Calculated properties

Crystal; Symmetry; Case; Functional; Remark; Result; experiment
MnAu4Ag; P4/mmm; (101) surface, 6.3 Å film; HSE06; "not the ground state; doubtful: it includes the strain energy of another functional's geometry"; surface formation energy 1.14 J/m²; -
monoclinic In₆P₃AsSb₂; Pm; point defect As_In⁰ (site 4 of 6), 24-atom cell, from the pure elements; GAM; doubtful: it includes the strain energy of another functional's geometry; E_form 1.21 eV; -
In6GaN7; R-3; Ti substituting for In, 1 in 12; PET-OMAD-S+D3(BJ) (machine-learned potential); -; substitutional energy -3.29 eV; -
cubic UB₁₂; Fm3̄m; -; PET-OMat-S (machine-learned potential); -; cell volume per atom 7.9 Å³ per atom; volume = 8.01 Å³/atom (diffraction)
GaB5N6; P-62m; -; vdW-DF3-opt2; -; electron band mass 0.96 m_e; -
tetragonal CuInSn(1 0 0); P4/nmm; 4.5 Å film; LDA; doubtful: it includes the strain energy of another functional's geometry; surface formation energy 0.78 J/m²; -
CdSnO3; Pnma; Bi substituting for Cd, 1 in 8; SG4; doubtful; substitutional energy 0.40 eV; -
tetragonal YbGa₂Al₂(1 0 0); I4/mmm; 6.2 Å film; rVV10; doubtful: it includes the strain energy of another functional's geometry; surface formation energy 0.97 J/m²; -
orthorhombic Sr₂Ag₄SnGe₃; C222; point defect Pd_Ag (site 1 of 3), 1 in 12; r2SCAN; -; "cell parameter a 6.260 angstrom; b 6.282 angstrom; lattice constant c 11.40 angstrom; mean dopant–neighbour distance over the 4 closest atoms 2.537 angstrom; change in average atomic volume -0.631 %"; -
monoclinic BaPdSb₂; P2₁/m; point defect Bᵢ⁰, 32-atom cell, from the pure elements; r²SCAN+SOC; doubtful: it includes the strain energy of another functional's geometry; E_form 3.12 eV; -
monoclinic BeAg₂SiTe₂Se₂; C2; -; LAK; -; "lowest photon energy hν with α ≥ 10 μm⁻¹ 2.552 eV; reflectance at 589 nm 26.58 %; n at 589 nm 3.125; imaginary refractive index (589 nm) 0.104; n at 193 nm 1.999; imaginary refractive index (193 nm) 1.797"; -
monoclinic Ti₂W₂C₃(0 1 0); C2/m; 7.6 Å film; r2SCAN; -; "average nearest-neighbor distance 2.036 angstrom; separation of the film's two opposite outermost atomic planes 6.275 angstrom; minimum atomic pair distance r_min 1.977 angstrom"; -